At the r2SCAN level, ordered Mg₀.₂₅Zn₀.₅Hg₀.₂₅S (space group I4̄, tetragonal) shows an enthalpy of formation of -0.9 eV/atom. According to EAM (force field), Co2Pt2PdNi (space group P4mm) has a cell volume per atom of 13 Å³/atom. According to WC, FePd4Au (space group Pmmm) (spins up-up-down-down) has a highest spin moment of any atom of 3.196 μ_B and a ΔE vs. the FM-start solution of 70.83 meV per Fe atom. At the PBEsol level, VCaSe₃ (space group Pnma, orthorhombic) shows an average DOS within approximately ±0.4 eV of the Fermi level of 0.525 states/eV per atom, a spin polarisation of the electronic states near the Fermi level of 82.28 % and a highest spin moment of any atom of 1.226 μ_B. According to WC, YMg₃Te₄ (space group Cmmm, orthorhombic) ((001)-plane biaxial strain: +3%) has an average DOS within approximately ±0.2 eV of the Fermi level of 0.374 states/eV per atom. At the r2SCAN level, In₂AsPS₆ (space group Pmmn, orthorhombic) (remark: doubtful) shows a hole effective mass (harmonic mean over directions) of 0.792 mₑ. At the vdW-DF-cx level, AgIn₅SeS₇ (space group R3m, rhombohedral) shows an average DOS within approximately ±0.4 eV of the Fermi level of 0.246 states/eV per atom. At the r2SCAN level, Sn₂TaZr₃ (space group P3̄m1, trigonal) shows an incompressibility of 126 GPa. According to LDA, hcp aluminum (space group P6₃/mmc, hexagonal) has a cell volume per atom of 16 Å³/atom. Measurements on Al (Fm-3m) find a volume of 16.60 Å³/atom (diffraction). At the PBEsol level, HgPbCdMgSe₄ (space group I4̄, tetragonal) shows a cell volume per atom of 30 Å³/atom. According to PBEsol, Ti4Mn3Fe (space group I4/mmm) has a cell volume per atom of 13 Å³/atom. At the optB88-vdW level, Mo₂ZrSiC₄ (space group P3m1, trigonal) shows an average DOS within approximately ±0.2 eV of the Fermi level of 0.336 states/eV per atom.